DFT results

crystal  symmetry  case  functional  remark  highest optical phonon frequency at Γ [cm⁻¹]  measured
Ti2ZnGe  I4/mmm  -  MACE-MPA-0 (machine-learned potential)  without LO-TO splitting  256  -
MgScAuCu  F4̄3m, #216  -  PBEsol  without LO-TO splitting  265  -
TeSeO₆  R3̄, #148  -  PBEsol  without LO-TO splitting  741  -
AgAlS₂  P3m1, #156  -  PBEsol  without LO-TO splitting  445  -
AlBAs₂  P4̄m2, #115  -  PBEsol  without LO-TO splitting  623  -
KLiCu₂Br₄  I222, #23  uniaxially strained by +0.5% along [010]  HSE06  without LO-TO splitting  300  -
Mg₂Sc₂MoWO₈  C2/m, #12  -  PET-OMat-S (machine-learned potential)  not the ground state; doubtful: it relaxed to a cell whose proportions differ from the given one's by over 8%; without LO-TO splitting  584  -
TiMoReS₆  Cm, #8  at 3 GPa  rVV10  without LO-TO splitting  410  -
BaCa₄Cd  P4/mmm, #123  -  r2SCAN  without LO-TO splitting  168  -
KCd₂InSe₄  I4̄2m, #121  under biaxial strain of +3% in the (001) plane  r2SCAN  without LO-TO splitting  220  -
BiSbO₃  Pna2₁, #33  uniaxially strained by +3% along [100]  PBEsol  without LO-TO splitting  630  -
Si2C3  I-4m2  at 10 GPa  r2SCAN  without LO-TO splitting  1067  -
Ca₂AuBi  Fm3̄m, #225  under biaxial strain of -1.5% in the (001) plane  HSE06  without LO-TO splitting  181  -
9R perovskite BaSiO₃  -  under biaxial strain of +1.2% in the (112̄0) plane  r2SCAN  without LO-TO splitting  784  -
Ba2Rh2Zn  R-3m  -2.4% biaxial strain in the (0001) plane, other dimensions held  PET-OMat-S (machine-learned potential)  without LO-TO splitting  228  -
TaIrRhZn  I-4m2  -0.75% uniaxial strain along [001]  HSE06  without LO-TO splitting  208  -
CoSi2  I4/mcm  -  PET-OMAD-S (machine-learned potential)  without LO-TO splitting  423  -
Ba₂IrZnO₆  Fm3̄m, #225  -  PBEsol  not the ground state; without LO-TO splitting  729  -
Cd₄SSe₂Te  R3m, #160  under biaxial strain of -1% in the (101̄0) plane  Stillinger-Weber (force field)  without LO-TO splitting  355  -
CdZnSc₄O₈  F4̄3m, #216  -  PET-OMAD-S (machine-learned potential)  without LO-TO splitting  636  -
CsCdBiBr₆  P312, #149  -  r2SCAN  without LO-TO splitting  160  -
SrInAs  P3m1, #156  -  r2SCAN  without LO-TO splitting  169  -
Ti₂Pt₂GePb  R3m, #160  -  PBEsol  without LO-TO splitting  286  -
BaSWO₆  P3, #143  -  PBEsol  without LO-TO splitting  977  -
Nb₃VP₄  P3m1, #156  same cell size and shape as Hf₃VP₄  PET-OMat-S (machine-learned potential)  without LO-TO splitting  335  -
NiAs-type AlAs  P6₃/mmc, #194  under biaxial strain of -2.4% in the (0001) plane  PBEsol  without LO-TO splitting  330  unstrained AlAs (zinc blende, F-43m): highest zone-centre phonon 363 cm⁻¹ (Raman)
Ba2IrO4  I4/mmm  -1% uniaxial strain along [110]  PBEsol  without LO-TO splitting  607  -
NaCaLaF₆  P3, #143  -  r2SCAN  without LO-TO splitting  407  -
CsLiZnTe₂  I4̄m2, #119  -  PET-OMAD-S (machine-learned potential)  without LO-TO splitting  333  -
NbCu₂  I4/mmm, #139  same cell size and shape as NbPt₂  HSE06  without LO-TO splitting  190  -
ZnInGa  P4/nmm  -  PBEsol  without LO-TO splitting  170  -
Rb₂CsKAg₄S₄  C2/m, #12  under biaxial strain of +2% in the (100) plane  PBEsol  without LO-TO splitting  255  -